Computed values

* Sr2Mg3As2O2 (space group I4/mmm): HSE06 hybrid DFT theoretical lowest direct band-gap energy E_dir 2.044 eV
* cubic perovskite calcium zirconium oxide: GW (G0W0@PBE) theoretical energy gap 4.80 eV
* MgW (space group Cmmm), +1.5% biaxial strain in the (001) plane: DFT (PBEsol) (remark: without LO-TO splitting) highest optical phonon frequency at Γ 289 cm^-1
* wurtzite gallium(III) phosphide, -0.8% biaxial strain in the (10-10) plane: DFT (PBE) average volume per atom 20.6 Å³/atom [experiment: unstrained GaP (F-43m): volume = 20.24 Å³/atom (diffraction)]
* SnMoS₄ (space group No. 187), at 0.5 GPa: rev-vdW-DF2 average volume per atom 19.7 Å³/atom
* HfSSe (space group R3m), +2.4% uniaxial strain along [1-100]: r2SCAN+D3(BJ) a-axis lattice constant 3.638 Å, cell length c 18.99 Å, volumetric mass density 6.730 g/cc, average nearest-neighbor distance 2.598 Å, minimum first-shell coordination distance d_min of Hf 2.554 Å, longest Hf–neighbour distance in the first coordination sphere 2.709 Å
* WMoSe2Te2 (space group P-6m2), +0.5% biaxial strain in the (0001) plane: rev-vdW-DF2 average volume per atom 23.0 Å³/atom
* TaW (space group Pm-3m): r2SCAN meta-GGA (remark: doubtful: it includes the strain energy of another functional's geometry) enthalpy of formation -0.09 eV atom⁻¹
* Pb₂SnSeTe₂ (space group No. 44), +0.8% biaxial strain in the (010) plane: CHGNet 0.3.0 (machine-learned potential) strain energy 0.290 meV atom⁻¹, mean in-plane stress σ∥ (positive = tensile) 0.165 GPa
* Fe₂Co₃Pt₃ (space group No. 99): MS2 net spin moment 1.53 Bohr magnetons per atom
* B2 IrAl (space group Pm-3m): r2SCAN meta-GGA enthalpy of formation -1.06 eV atom⁻¹ [experiment: formation enthalpy = -185 kJ/mol (give or take 0.018, by direct synthesis calorimetry)]
* LiAg3Ir2O6 (space group C2/m), -3% uniaxial strain along [010], other dimensions held: DFT (PBEsol) density of states within about 0.4 eV of the Fermi energy 0.584 states/eV per atom, largest local magnetic moment (spin contribution) 0.000 μ_B
* NaPt2 (space group Fd-3m), on the lattice of CaPt2: DFT (PBE) (remark: without LO-TO splitting) highest optical phonon frequency at Γ 203 cm^-1
* Na4RuIrO6 (space group C2), +1% uniaxial strain along [100]: DFT (PBE) net spin moment 0.25 Bohr magnetons per atom
* B1 table salt, +1% uniaxial strain along [001]: PET-MAD-S 1.6 (machine-learned potential) (remark: without LO-TO splitting) highest optical phonon frequency at Γ 176 cm^-1 [experiment: NaCl (Fm-3m): highest zone-centre phonon = 164 cm⁻¹ (film, far-infrared transmission)]
* TiReTe₄ (space group No. 187): rev-vdW-DF2 volumetric mass density 7.838 g/cc, average nearest-neighbor distance 2.744 Å, a-axis lattice constant 3.681 Å, cell length c 13.44 Å, average Ti-site bond length (6 nearest neighbors) 2.776 Å